Simulation summary

According to PET-OMat-S (machine-learned potential), tetragonal PdSiW [I4mm] has a lowest zone-centre optic mode frequency (negative when imaginary) of 95.95 cm^-1.
According to DFT (PBEsol), tetragonal Al₂CuTi [P4/mmm] has a lowest zone-centre optic mode frequency (negative when imaginary) of 162.9 cm^-1.
At the PBE+D3(BJ) level, rhombohedral Sb₂Se₂Te [R-3m] ((0001)-plane biaxial strain: +1%) shows a lowest zone-centre optic mode frequency (negative when imaginary) of 58.06 cm^-1.
According to DFT (PBEsol), Ca3GeO [Pm-3m] (on the lattice of Ca3PbO) has a lowest zone-centre optic mode frequency (negative when imaginary) of 81.34 cm^-1.
According to PET-OMat-S (machine-learned potential), cubic ordered Sc₀.₇₅In₀.₂₅N [P-43m] has a lowest zone-centre optic mode frequency (negative when imaginary) of 153.3 cm^-1.
At the rigid-ion Morse (force field) level, orthorhombic titanium orthosilicate [Cmmm] ((001)-plane biaxial strain: -0.5%) shows a lowest zone-centre optic mode frequency (negative when imaginary) of -35.75 cm^-1.
According to DFT (PBEsol), CsHgMoS4 [F-43m] has a lowest zone-centre optic mode frequency (negative when imaginary) of -98.07 cm^-1.
At the DFT (r2SCAN) level, NbMnCoAl [F-43m] (-1.5% biaxial strain in the (001) plane) shows a lowest zone-centre optic mode frequency (negative when imaginary) of 236.9 cm^-1.
According to MACE-MPA-0 (machine-learned potential), tetragonal CaMgP₄Zr₂ [P4/mmm] has a lowest zone-centre optic mode frequency (negative when imaginary) of 64.73 cm^-1.
At the MACE-MPA-0 (machine-learned potential) level, AgCuGa2O4 [P-6m2] shows a lowest zone-centre optic mode frequency (negative when imaginary) of 47.19 cm^-1.
According to MACE-MPA-0 (machine-learned potential), CsCa4AsO3 [P-6m2] has a lowest zone-centre optic mode frequency (negative when imaginary) of -30.18 cm^-1.
According to DFT (PBEsol), hexagonal Bi₄IKO₆ [P6/mmm] has a lowest zone-centre optic mode frequency (negative when imaginary) of -66.33 cm^-1.
At the PET-OMat-S (machine-learned potential) level, cubic ordered BeSe₀.₇₅S₀.₂₅ [P-43m] ((111)-plane biaxial strain: -3%) shows a lowest zone-centre optic mode frequency (negative when imaginary) of 139.3 cm^-1.
At the DFT (PBEsol) level, Cs2IBr [Fm-3m] shows a lowest zone-centre optic mode frequency (negative when imaginary) of 53.72 cm^-1, an ε∞ (isotropic average) of 3.317, a direction-averaged n(0) of 1.821 and a refractive index difference ne − no of 0.000.
At the SevenNet-l3i5+D3(BJ) (machine-learned potential) level, an atomically thin sheet of vanadium disulfide (in-plane strain: +3%, biaxial) shows a lowest zone-centre optic mode frequency (negative when imaginary) of 183.8 cm^-1.
According to DFT (PBE), IrCo2Ag [P4/mmm] has a lowest zone-centre optic mode frequency (negative when imaginary) of 95.07 cm^-1.
According to DFT (LDA), rhombohedral cadmium(II) chloride [R-3m] has a lowest zone-centre optic mode frequency (negative when imaginary) of 136.7 cm^-1.
According to DFT (PBE), CuPt-type In₀.₅Ga₀.₅As has a lowest zone-centre optic mode frequency (negative when imaginary) of 49.17 cm^-1.
According to PBE+D3(BJ), rhombohedral GaInSeTe [R3m] ((0001)-plane biaxial strain: +3%) has a lowest zone-centre optic mode frequency (negative when imaginary) of 39.80 cm^-1.
According to SevenNet-0 (machine-learned potential), tetragonal CuMg₄Se₅ [I4/mmm] has a lowest zone-centre optic mode frequency (negative when imaginary) of -62.05 cm^-1.
According to rev-vdW-DF2, C [R-3m] (-1% biaxial strain in the (0001) plane) has a lowest zone-centre optic mode frequency (negative when imaginary) of 11.79 cm^-1.
At the SevenNet-l3i5 (machine-learned potential) level, HfZrN2 [P4/mmm] (+1% biaxial strain in the (001) plane) shows a lowest zone-centre optic mode frequency (negative when imaginary) of 136.8 cm^-1.
According to DFT (PBE), PtCu3 [Pm-3m] (on the lattice of PtNi3) has a lowest zone-centre optic mode frequency (negative when imaginary) of 150.4 cm^-1.
According to DFT (LDA), trigonal B₂GaN₂P [P3m1] (at a pressure of 5 GPa) has a lowest zone-centre optic mode frequency (negative when imaginary) of 149.4 cm^-1.
According to GFN1-xTB (tight binding), trigonal ordered Si₀.₁₂₅Ge₀.₈₇₅ [P3m1] has a lowest zone-centre optic mode frequency (negative when imaginary) of 42.95 cm^-1.
At the r²SCAN+D3(BJ) level, a sheet of GaSe shows a lowest zone-centre optic mode frequency (negative when imaginary) of 57.18 cm^-1.
According to PBE+D3(BJ), Sb2S3 [Pnma] has a lowest zone-centre optic mode frequency (negative when imaginary) of 26.05 cm^-1.
At the DFT (PBE) level, monoclinic GaInSTe [Pm] shows a lowest zone-centre optic mode frequency (negative when imaginary) of 41.01 cm^-1.
According to DFT (PBE), Ge2SSe3 [C2] (+1.6% uniaxial strain along [001]) has a lowest zone-centre optic mode frequency (negative when imaginary) of 48.75 cm^-1, an ε∞ (isotropic average) of 6.652 and a direction-averaged n(0) of 2.579.
According to DFT (PBE), alpha-quartz germania has a lowest zone-centre optic mode frequency (negative when imaginary) of 110.3 cm^-1, an ε∞ (isotropic average) of 3.125, a direction-averaged n(0) of 1.768 and a refractive index difference ne − no of 0.031. Experimentally, it has a refractive index of 1.735 (quartz) and a size of the birefringence of 0.04 (hexagonal). Experimentally, GeO2 (P42/mnm) has an electronic permittivity of 4.4 (along c).
At the DFT (PBEsol) level, monoclinic CdMg₂O₄Zn [Pm] ((001)-plane biaxial strain: -1%) shows a lowest zone-centre optic mode frequency (negative when imaginary) of 71.04 cm^-1.
At the CHGNet 0.3.0 (machine-learned potential) level, t-zirconium dioxide ((001)-plane biaxial strain: +1.2%) shows a lowest zone-centre optic mode frequency (negative when imaginary) of -124.3 cm^-1.